DFT results

Q: What does PBEsol+U give for a neutral F self-interstitial (Fᵢ) in rutile-type NiF₂ (24-atom cell) (remark: doubtful)?
A: The theoretical maximum gap around the Fermi energy is 1.802 eV.
In experiments on undoped NiF2 (P42/mnm), the band gap is 9.0 eV.

Task: estimate the DFT (PBE) result for the (100) surface of ZrOSe [P4/nmm] (9.1 Å film) (remark: doubtful: it includes the strain energy of another functional's geometry).
Answer: surface formation energy 0.77 J m⁻²

Q: What does DFT (PBE) give for a neutral Se vacancy in a sheet of Sn2SeS3 (36-atom cell, from the pure elements) (remark: doubtful: the cell's symmetry or starting geometry may have kept it from a lower structure)?
A: The energy of formation is 1.78 eV.

Task: estimate the DFT (PBEsol) result for a nanosheet of alpha-PtO₂ [#186] (1 layer).
Answer: theoretical energy gap 1.63 eV
As measured, PtO2 (P-3m1) has a band gap of 1.3 eV (film, optical).

Q: What does HSEsol give for CaHfO₂Te (100) [#107] (7.6 Å film)?
A: The EA is 1.68 eV.

Task: estimate the HSE06@PBE result for hexagonal LaCl₃ (0001) (8.7 Å film).
Answer: E_vac − E_VBM 8.07 eV

Q: What does HSE06@PBE give for LiCaN (010) [#62] (7.3 Å film)?
A: The theoretical direct band gap is 1.841 eV.

Q: What does PET-MAD-S 1.6 (machine-learned potential) give for Sc2InN3 [Immm]?
A: The average volume per atom is 11.8 Å^3/atom.

Task: estimate the PET-OMat-S (machine-learned potential) result for C40 TaGe₂.
Answer: average volume per atom 16.5 Å^3/atom
Experimentally, it has a volume of 15.79 Å³/atom (diffraction).

Q: What does DFT (PBEsol) give for Cd substituting for Ga in wurtzite GaP [P63mc] (5.56% Cd)?
A: The lattice constant a is 3.837 Å, the length of lattice vector c is 6.357 Å, the average distance from the dopant site to its 4 nearest neighbors is 2.485 Å and the relative variation of the volume per atom is 1.008 %.

Task: estimate the r2SCANh result for SiTe2 [I-42d].
Answer: theoretical energy gap 1.81 eV

Task: estimate the SevenNet-l3i5 (machine-learned potential) result for Zn₂Ge₂As₃P [#5].
Answer: formation energy from the elements -0.19 eV per atom